Calculated properties

compound; symmetry; theory; remark; result; observed
InAu2PbSn2; R3m, no. 160; MACE-MPA-0 (machine-learned potential); -; lowest q = 0 optical phonon frequency ν_opt (minus sign if imaginary) 32.31 cm^-1; -
α-Sn; Fd-3m, no. 227; r2SCAN; without LO-TO splitting; top zone-centre optical mode 189 cm^-1; Sn (diamond cubic (alpha-Sn), Fd-3m): highest zone-centre phonon = 198 cm⁻¹ (film, 300 K, Raman spectroscopy)